BLYP run on cubic K2SiF6 [Fm-3m], [001] axis strained by +1.6%, remaining dimensions unchanged finished: electron effective mass = 0.55 m_0
MACE-MPA-0 (machine-learned potential) run on ZnCuO2 [P4/nmm] finished: lowest zone-centre optic mode frequency (negative when imaginary) = -91.34 cm-1
PET-MAD-S 1.6 (machine-learned potential) run on vacancy-ordered double perovskite Rb2TeCl6 [Fm-3m], (001) plane strained biaxially by -1.2% finished: volume = 30.0 Å3/atom; vs expt.: unstrained Rb2TeCl6 (Fm-3m): volume 29.66 Å³/atom (diffraction)
DFT-PBEsol run on Zr2Cu [C2/m], under biaxial strain of -3.6% in the (010) plane, other dimensions fixed finished: mean NN distance = 2.573 Å, shortest Cu–neighbor distance in the first coordination shell = 2.426 Å, longest Cu bond length in the first coordination shell = 3.205 Å
PET-OMat-S (machine-learned potential) run on MgCdS2 [P3m1], +4.5% uniaxial strain along [11-20] finished: volume = 24.9 Å3/atom
DFT (LDA) run on GeScGaTe4 [R3m] (remark: without LO-TO splitting) finished: maximum zone-center phonon frequency (no LO-TO splitting) = 248 cm-1
SevenNet-0 (machine-learned potential) run on fluorite-type Ga2Pt [Fm-3m], under biaxial strain of +1.6% in the (001) plane, other dimensions fixed finished: strain-induced change in total energy = 5.096 meV atom⁻¹, average in-plane normal stress (+ tensile, − compressive) = 2.852 GPa
revTPSS run on Ga4Se3Te3, two-dimensional (2D) nanosheet, keeping the Sb4Se3Te3 lattice (remark: doubtful: a control may not isolate what it is meant to, or may not be quite as described) finished: electron affinity = 4.89 eV
DFT-PBEsol run on CuAu-ordered InGaP2 [P-4m2] (remark: without LO-TO splitting) finished: maximum zone-center phonon frequency (no LO-TO splitting) = 337 cm-1; vs expt.: InGaP2 (alloy, F-43m): highest zone-centre phonon 372 cm⁻¹ (infrared transmission)
r2SCAN+rVV10 run on MoWTeSe3 [P1], +2% [001] uniaxial strain finished: electron effective mass = 0.73 m_0
SevenNet-l3i5 (machine-learned potential) run on PbZrBa2O6 [P4/mmm], under biaxial strain of +2.4% in the (001) plane, other dimensions fixed finished: lowest zone-centre optic mode frequency (negative when imaginary) = -51.23 cm-1
DFT-PBEsol run on TaMoN2 [P-6m2] (remark: without LO-TO splitting) finished: maximum zone-center phonon frequency (no LO-TO splitting) = 586 cm-1